Crystal & Symmetry & Case & observed & Theory & Remark & Calculated band gap E$_{g}$ [eV] \\
\hline
W2TeO9 & Cmmm & -3.6% uniaxial strain along [100] & - & GLLB-SC & - & 2.15 \\
delafossite PtCoO$_{2}$ & - & -3% uniaxial deformation along [11-20] & unstrained PtCoO2 (delafossite 3R, R-3m): band gap 0 eV (metallic, no gap) & r2SCAN & - & 0.00 \\
Sr$_{2}$Hf$_{2}$SiCl$_{5}$ & Immm & +1% (010) biaxial strain, out-of-plane dimension fixed & - & PBEsol & - & 0.00 \\
ordered Ge$_{0.5}$Si$_{0.5}$O$_{2}$ & I4$_{1}$md & +0.5% uniaxial deformation along [110] & - & HSE06@PBE & - & 4.98 \\
vacancy-ordered double perovskite cesium hexachlorotitanate & - & - & Cs2TiCl6 (Fm-3m): optical gap 2.54 eV (film, optical absorption onset) & HSE06 & - & 3.61 \\
lanthanum niobate & I4$_{1}$/a & - & LaNbO4 (monoclinic fergusonite, C2/c): band gap 4.35 eV (powder, UV-vis diffuse reflectance) & r²SCANh & doubtful: the step to a band edge, which was taken from another method's bands, may not hold here & 5.50 \\
ordered Ge$_{2.5}$Si$_{0.5}$N$_{4}$ & R-3m & +2.25% (11-20) biaxial strain, out-of-plane dimension fixed & - & HSE06@PBE & - & 2.65 \\
wurtzite indium nitride & P6$_{3}$mc & - & band gap 0.69 eV (wurtzite, 298 K) & HSE06+D4 & - & 0.56 \\